| compound | space group | functional | V/N [Å3/atom] | lab value |
|---|---|---|---|---|
| diboron trioxide | R-3c | r2SCAN+rVV10 | 9.6 | B2O3 (P3121): volume 9.05 Å³/atom (diffraction) |